Compound; Symmetry; Case; experimental value; Functional; Volume [Å³/atom]
V4Mn3Cu; Im-3m; no spin; -; r²SCAN; 11.9
Ca2AlAsS2; R3m; -; -; r²SCAN; 23.2
CsBaCl3; Imma; -; -; r2SCAN+rVV10; 39.3
beryllium chloride (BeCl2); I-43m; -; BeCl2 (Ibam): volume 22.58 Å³/atom (diffraction); r2SCAN0; 52.7
CaCe2Os3Si3; P4/nmm; -; -; r²SCAN; 20.4
Ca2IrSi2; C2/m; -; -; r²SCAN; 20.5
NiMn2OsO6; P1; -; -; r2SCAN+U; 10.6
Rb2SrP4O12; I-4; -; -; r²SCAN; 15.7
seleninyl bromide (SeOBr2); P21; -; -; r2SCAN+D4; 28.5
NaCu3TiS4; P-43m; -; -; PBE; 20.1
NdMg2; Fd-3m; -; volume 27.16 Å³/atom (diffraction); PBE; 27.2
LiCaN; P4/nmm; -; -; r²SCAN; 11.9
magnesium selenide (MgSe); P42/mnm; -; -; r2SCAN+rVV10; 27.0
VWCl6; R-3; -; -; r2SCAN+U; 22.6
UNpSe5; P42mc; -; -; PBE; 23.0
Lu3GeN; Pm-3m; -; -; PBE; 19.3